GGA-PBE run on BaSrPb2O6 (P4/mmm) (remark: doubtful: it includes the strain energy of another functional's geometry) finished: ΔHf = -1.58 eV atom⁻¹
GGA-PBE run on zincblende aluminium phosphide, biaxially strained by +1.6% in the (001) plane (remark: without LO-TO splitting) finished: top zone-centre optical mode = 420 cm-1 [experimental value: unstrained AlP (F-43m): zone-centre TO phonon = 54.6 meV (300 K)]
GGA-PBEsol run on magnesium tantalate (Cmmm) finished: configurational energy (P42/mnm ordering taken as zero) = 51.11 meV atom⁻¹
SCAN run on SnSi₂Ge₃ (P3m1), uniaxially strained by +2.4% along [1-100] finished: calculated Eg = 0.00 eV
PBE+U run on Gd2Au7AlP3 (I-4m2) finished: largest local magnetic moment (spin contribution) = 6.920 μB
GGA-PBEsol run on ordered GeS₀.₅Te₀.₅ (Pm), sheared by +3% between the [001] and [010] axes finished: ΔE vs. the undeformed cell = 0.697 meV atom⁻¹, tangential stress = 0.308 GPa
LAK run on SnCuAg₂ (P2₁/m), biaxially strained by +1.5% in the (100) plane finished: Fermi-level density of states = 0.242 states/eV per atom
GGA-PBEsol run on Mn₂Ti Laves phase finished: ΔHf = -0.33 eV atom⁻¹ [experimental value: formation enthalpy = -87 kJ/mol (give or take 0.023, at 298 K, by drop calorimetry)]
r²SCAN run on L12 AuPd₃, biaxially strained by -2% in the (110) plane finished: atomic volume = 15.4 Å^3/atom
MACE-MPA-0 (machine-learned potential) run on VZr₃Hf₂N₆ (C2) finished: ΔHf = -1.63 eV atom⁻¹
optB88-vdW run on Zn2SSe (F-43m) finished: atomic volume = 21.5 Å^3/atom
GGA-PBE run on Ni₅Pt (Pmmm), uniaxially strained by -2% along [001] finished: atomic volume = 11.7 Å^3/atom